First-principles data

r2SCAN with the coupling to phonons predicts that YMg₃Rh [P2₁/m] has a γ (r2SCAN, with SOC correction if any) of 6.13 mJ/(mol K²). r2SCAN meta-GGA gives Fe₃Co₄Si [Im3̄m] a calculated density of 7.96 g cm⁻³, an energy above the lowest-energy combination of other phases of 22 meV per atom, a crystal binding energy relative to isolated atoms of 4.98 eV/atom and a total DOS at the Fermi energy of 0.29 per eV per atom. rev-vdW-DF2 gives Ca₃Y₃Bi₂Te₄ [P3̄m1] a theoretical band gap of 0.00 eV. r2SCAN meta-GGA gives Sc₃NbN₄ [Pm3̄m] (spin-orbit: if heavy) a phonon-limited resistivity at 300 K along the most conductive direction (r2SCAN, with any spin-orbit correction) of 21.49 micro-ohm cm, a maximum-to-minimum directional resistivity ratio from r2SCAN with any spin-orbit coupling correction of 1.00, a Ziman resistivity ρe-ph at T = 77 K (r²SCAN plus SOC correction, if any) of 2.19 micro-ohm cm, a d ln ρe-ph/dT at T = 300 K (r2SCAN, SOC-corrected where applicable) of 0.428 % per K, an electron transport relaxation time τtr at 300 K (Drude model, r2SCAN, incl. any SOC correction) of 6.6 fs and a bare plasma frequency from the r2SCAN functional, after any correction for spin-orbit effects of 5.89 eV. r2SCAN meta-GGA gives Mg₄NiSb [Cmce] a calculated density of 3.69 g cm⁻³, an energy above the lowest-energy combination of other phases of 116 meV per atom, a crystal binding energy relative to isolated atoms of 2.50 eV/atom and a total DOS at the Fermi energy of 0.39 per eV per atom. r2SCAN meta-GGA gives TlBa₂O₄ [I4/mmm] (remark: the magnetic order is undecided) a net spin moment of 0.11 Bohr magnetons per atom. r2SCAN meta-GGA gives TlSr₂Sm₂Ni₂O₉ [Fmm2] (remark: 4f moments left out) a net spin moment of 0.00 Bohr magnetons per atom. Boltzmann equation in r2SCAN+rVV10, with Al's mass set to 120 gives BeAlB [F4̄3m] (temperature: 300, grain: 20, mass of: Al, mass: 120.0) (remark: without scattering by electrons) a phonon thermal conductivity along the b axis at T = 300 K from r²SCAN Boltzmann transport calculations with the mass of one atomic species modified of 27.57 W/mK, a κph ∥ c (300 K, phonon BTE, DFT-r2SCAN, modified mass for one element) of 27.57 W/mK and an orientationally averaged lattice thermal conductivity κ_lat with boundary scattering in 20 nm grains and the mass of one element changed (r²SCAN-BTE, T = 300 K) of 7.16 W/mK. HSE06 hybrid DFT predicts that tetragonal perovskite PbTiO₃ has a net spin moment of 0.00 Bohr magnetons per atom. r2SCAN meta-GGA gives BaSrSn [Pnma] a theoretical band gap of 0.31 eV. Boltzmann equation in r2SCAN+U predicts that Cu₂Ta₄O₁₁ [C2/c] has a κC/(κP + κC) at T = 300 K (r2SCAN+U phonon BTE) of 48.00 %, a ratio of κph along the most conductive direction to that along the least conductive (300 K, Boltzmann equation, r²SCAN+U) of 1.64, a minimum over directions of the lattice thermal conductivity κl at 300 K from Boltzmann transport using r2SCAN with a Hubbard U correction of 1.23 W/mK, a mean phonon Γ/ω (r2SCAN+U, 300 K) of 7.0 % and an average lattice thermal conductivity at 300 K (r2SCAN+U) of 1.51 W/mK. r2SCAN meta-GGA predicts that La₂NdGa₃Al₂O₁₂ [I4₁/acd] has an enthalpy of formation of -3.04 eV/atom. HSE06 hybrid DFT predicts that Th₃As₄ [Pnma] has a theoretical band gap of 0.00 eV. In the lab, Th3As4 (I-43d) shows a band gap of 0.43 eV (experimental value quoted from the Gmelin handbook). r2SCAN+U predicts that CaCu₂O₄ [I4₁/a] has a calculated density of 5.02 g cm⁻³ and an energy above the lowest-energy combination of other phases of -44 meV per atom. r2SCAN meta-GGA gives ordered Mg₀.₅Zn₀.₅O [R3̄m] a theoretical minimum direct band gap of 3.72 eV. As measured, Mg0.5Zn0.5O (alloy, P63mc) has a band gap of 4.5 eV (film). a thermal average over PBEsol's bands (fitted to HSE06's, with spin-orbit coupling) predicts that ordered Mg₀.₇₅Hg₀.₂₅S [P4̄3m] has a hole conductivity effective mass (HSE06 bands) of 1.636 m_e. phonons at Γ and the response to a field (r2SCAN) predicts that MgCd₂ZnSb₄ [Pc] (temperature: 600, bands: hse06, carriers: electrons, doping: 19) has a low-frequency dielectric constant used as input to AMSET of 26.1 and an effective polar phonon energy of 13 meV. r2SCAN meta-GGA predicts that the (211) surface of NbW3 [Pm-3n] has an electron work function of 4.25 eV. r2SCAN meta-GGA gives KZr₂SbSe₆ [P3̄1m] a net spin moment of 0.00 Bohr magnetons per atom. anisotropic Eliashberg theory in r2SCAN predicts that LaZn₂ [Imma] has a r2SCAN superconducting critical temperature from the anisotropic Eliashberg equations of 6.2 K. derived from AMSET without the carriers' screening of phonons (r2SCAN's bands fitted to HSE06's, with spin-orbit coupling), and from the phonons' Boltzmann equation (r2SCAN+rVV10) gives TlInSeS [R3m] (temperature: 300) a peak n-type ZT at 300 K with the calculated lattice thermal conductivity of 0.17. r2SCAN with spin-orbit coupling gives Y₂Te₃ [P4̄m2] a signed inversion gap at the r2SCAN level (positive if normal, negative if inverted) of 0.36 eV. r2SCAN+D4 gives TaGe2P4 [R3m] a calculated density of 5.29 g cm⁻³ and a total DOS at the Fermi energy of 0.335 per eV per atom. r2SCAN+rVV10 gives PbSi₂Se₂ [P3̄m1] a modulus of elasticity in shear of 30 GPa and a Young's modulus E of 76 GPa.